At the BEEF-vdW level, molybdite (molybdenum trioxide) (remark: without LO-TO splitting) shows a highest Γ-point phonon frequency of 1014 cm⁻¹. Experimentally, MoO3 (Pnma) has a highest zone-centre phonon of 994 cm⁻¹ (orthorhombic alpha, powder, micro-Raman).